Calculated properties

HSE06 gives the (100) surface of CdHg4STe4 (Imm2) (4.5 Å film) a computed direct gap E_g,dir of 2.128 eV.
PET-OMAD-S (machine-learned potential) gives HfTi3Pt18In2 (I4mm) a v_t (polycrystal) of 2.269 km/s and a θ_D^el of 304.5 K.
r2SCAN predicts that Cs2Rb2Na4Se3S (I4mm) has a computed electronic band gap of 2.65 eV.
PBEsol gives a neutral Ti vacancy (site 1 of 2) in ScTi3 (Pmmn) (32-atom cell, Ti-rich) a defect formation enthalpy ΔH_f of 2.23 eV.
r2SCAN+D4 gives Al substituting for Zn (site 3 of 5) in Ba2AgZn7 (P-4m2) (1 in 28) (remark: doubtful: it includes the strain energy of another functional's geometry) a substitution energy E_sub of -0.16 eV.
SCAN+rVV10 gives the (100) surface plane of CrB-type VB (t_film = 9.0 Å) (remark: doubtful: it includes the strain energy of another functional's geometry) an E_surf of 4.90 J/m2.
MS2 predicts that TlSbO4 (Cmmm) (remark: doubtful: it includes the strain energy of another functional's geometry) has an enthalpy of formation of -1.23 eV/atom.
HSE06 gives the (10-10) surface of Zr3MnAl3Si2 (P-62m) (11.4 Å film) a computed electronic band gap of 0.00 eV.
GFN1-xTB (tight binding) gives Sn_Ge in GeSi6 (R-3m) (substituted fraction x = 1/8) a computed width of the largest electronic gap close to E_F of 0.387 eV and a computed E_gap (HOMO-LUMO) of 0.387 eV.
Experimentally, CuGaO2 (Pna21) has a = 5.46, b = 6.61, c = 5.274 Å (293 K, synchrotron powder X-ray diffraction, on the paper's own axes). r2SCAN predicts that CuGaO2 (Pna21) has an a of 5.348 Å, a b-axis length of 6.492 Å and a c of 5.423 Å.
r2SCAN gives Zn4Si3GeO12 (P-1) a mean atomic volume of 8.5 Å3/atom.
HSE06 gives Sn_Al (next to 2 As and 2 Sb) in GaAl3As3Sb (Amm2) (substituted fraction x = 1/12) (remark: doubtful: it includes the strain energy of another functional's geometry) a substitution energy E_sub of 1.82 eV.
rVV10 predicts that an isolated sheet of TaGaOCl4 (C2) (2-layer slab) has a conduction band minimum below the vacuum level of 5.24 eV.
r2SCAN gives Zn_Sn in Y10In3Sn3 (P-62m) (substituted fraction x = 1/6) an a of 8.947 Å, a c of 6.666 Å, an average of the 11 shortest interatomic distances from the doping site of 3.352 Å and a relative variation of the volume per atom of -0.721 %.
rVV10 predicts that P_O (site 3 of 3) in Te2O3F2 (P-1) (substituted fraction x = 1/12) has a substitution energy E_sub of 4.44 eV.
r2SCAN gives S substituting for O in AgAlO2 (P63/mmc) (6.25% S) an a of 2.909 Å, a c of 12.51 Å, an average of the 4 shortest interatomic distances from the doping site of 2.253 Å and a relative variation of the volume per atom of 4.186 %.
HSE12s predicts that the (100) surface plane of BaAg2SiS2Te2 (C2) (t_film = 7.1 Å) has a computed direct gap E_g,dir of 2.747 eV.
HSE06 predicts that Mg_Ru (site 1 of 3) in tetragonal Ru2Ge3 (substituted fraction x = 1/16) has a computed E_gap (HOMO-LUMO) of 0.059 eV.
PBEsol gives the (110) surface plane of CsCl-type SmTl (t_film = 13.7 Å) a net spin moment of 3.01 μB per atom.
HISS predicts that a thin (11-20)-oriented layer of RuAgCu2 (thickness ~8 Å, Mg replacing the outermost Ag atoms) (remark: doubtful) has a WF of 3.69 eV.
MACE-MPA-0 (machine-learned potential) gives the (100) surface of LaIr2SnSb (P4/nmm) (4.4 Å film) an E_surf of 0.79 J/m2.
r2SCAN gives the (010) surface plane of ZnInGeAs3 (Cm) (t_film = 8.2 Å) an E_surf of 0.59 J/m2.
rev-vdW-DF2 predicts that Al3As2Sb (Pm) has a computed width of the largest electronic gap close to E_F of 0.921 eV and a computed E_gap (HOMO-LUMO) of 0.921 eV.
As measured, undoped SrHfO3 (cubic perovskite, Pm-3m) has a band gap of 6.1 eV. r2SCAN+D3(BJ)-ATM predicts that Ti_Hf in tetragonal perovskite SrHfO3 (substituted fraction x = 1/6) has a computed width of the largest electronic gap close to E_F of 3.276 eV and a computed E_gap (HOMO-LUMO) of 3.276 eV.
r2SCAN predicts that Pb4SnSeTe4 (I4mm) has a computed width of the largest electronic gap close to E_F of 0.509 eV and a computed E_gap (HOMO-LUMO) of 0.509 eV.
AM05 predicts that Sc2Cu2In (P4/mbm) (remark: doubtful: the k-mesh, or the interpolation on it, may be too coarse) has a DOS within ~0.4 eV of E_F of 0.714 states/eV per atom.
PBEsol gives the (100) surface plane of Ag2Zn2Sn (P4/mbm) (t_film = 7.8 Å) (remark: doubtful) a DOS within ~0.2 eV of E_F of 0.328 states/eV per atom.
HLE17 gives Au_i× in CaAuAl (Pnma) (24-atom supercell) a DOS within ~0.4 eV of E_F of 0.456 states/eV per atom.
r2SCAN gives AgCrTiS4 (I2_12_12_1) a largest atomic spin magnetic moment of 2.891 μB.
HISS predicts that the (010) surface plane of MoRhP (Pnma) (t_film = 7.8 Å) (remark: doubtful: it includes the strain energy of another functional's geometry) has an E_surf of 2.94 J/m2.
OFR2 gives MgMnAu2 (P4/mmm) a DOS within ~0.2 eV of E_F of 0.389 states/eV per atom, an average Fermi velocity of 8.111 10⁵ m/s, a spin polarization near E_F of -27.00 % and a largest atomic spin magnetic moment of 3.975 μB.
HSE06 predicts that a thin (100)-oriented layer of CaAl2Se4 (ca. 7 Å thick, in the ordered crystal's own setting) has a computed direct gap E_g,dir of 3.951 eV.